Simulation summary

L10 PdFe (space group P4/mmm, tetragonal)
functional: RPBE
atomic volume: 14.3 Å³/atom

Fe3Li3Se4 (space group Cm, monoclinic), -3% (001) biaxial strain
functional: SevenNet-l3i5 (machine-learned potential)
remark: doubtful: it relaxed to a cell whose proportions differ from the given one's by over 8%
E(ε) − E(0): 7.315 meV per atom
avg. in-plane stress (+ = tension): -1.957 GPa

NbN (space group Fm-3m)
functional: MACE-MPA-0 (machine-learned potential)
bulk modulus B_0: 335 GPa
measured: bulk modulus 319 GPa (on a polycrystal)

ordered Al0.5Ga0.5N (space group R-3m, rhombohedral), using the ScGaN2 cell parameters
functional: DFT (PBE)
C11: 257.0 GPa
C12: 58.80 GPa
C13: -12.87 GPa
C33: 364.6 GPa
C44: -133.5 GPa

L12 NbZn3
functional: WC
calculated VBM–CBM gap: 0.00 eV

Li2SrNb2O7 (space group I4/mmm)
functional: DFT (PBE)
unit-cell parameter a: 3.979 Å
lattice parameter c: 18.35 Å
ρ_calc: 4.564 g cm⁻³
mean nearest-neighbour distance: 2.046 Å
measured: a = 3.958, c = 18.011 Å (diffraction)

rock-salt titanium carbide (space group Fm-3m, cubic)
functional: DFT (PBE)
atomic volume: 10.2 Å³/atom
measured: volume 10.13 Å³/atom (diffraction)

BiVSe4 (space group P-6m2, hexagonal)
functional: PW91
remark: doubtful: it includes the strain energy of another functional's geometry
E_form: -0.23 eV/atom

aluminum dichloride (AlCl2) (space group Pnna, orthorhombic), using the GaCl2 cell parameters
functional: DFT (PBEsol)
remark: without LO-TO splitting
highest phonon wavenumber at q = 0 (without LO–TO splitting): 500 cm⁻¹

Zr3Se2S4 (space group P-1, triclinic)
functional: r²SCAN+D3(BJ)
calculated smallest direct gap: 1.462 eV

MnCo8Ni (space group P3m1)
functional: PET-OMat-S (machine-learned potential)
remark: without LO-TO splitting
highest phonon wavenumber at q = 0 (without LO–TO splitting): 275 cm⁻¹

PbCdSeTe (space group R3m, rhombohedral), -0.5% (0001) biaxial strain
functional: RPBE
atomic volume: 30.2 Å³/atom

BaNbPO2 (space group P4/mmm, tetragonal)
functional: MACE-MPA-0 (machine-learned potential)
E_form: -1.96 eV/atom

PtP2SnSe6 (space group C2), +0.5% uniaxial strain along [001]
functional: rev-vdW-DF2
m_h* (harmonic average over directions): 2.058 m0
E(ε) − E(0): 0.032 meV per atom
uniaxial stress σ (positive in tension): 0.124 GPa

AuCu3Sn4 (space group Pmma), +2% biaxial strain in the (001) plane
functional: DFT (r2SCAN)
unit-cell parameter a: 5.339 Å
b-axis length: 4.259 Å
lattice parameter c: 14.26 Å
ρ_calc: 8.835 g cm⁻³
mean nearest-neighbour distance: 2.686 Å
minimum distance from Au to its nearest neighbors: 2.670 Å

ordered Cd0.5Zn0.5S0.5Se0.5 (space group Pmm2, orthorhombic), +2.25% equibiaxial strain in (100), other strain components zero
functional: DFT (r2SCAN)
lowest Γ-point phonon frequency excluding acoustic modes (imaginary reported as negative): 64.02 cm⁻¹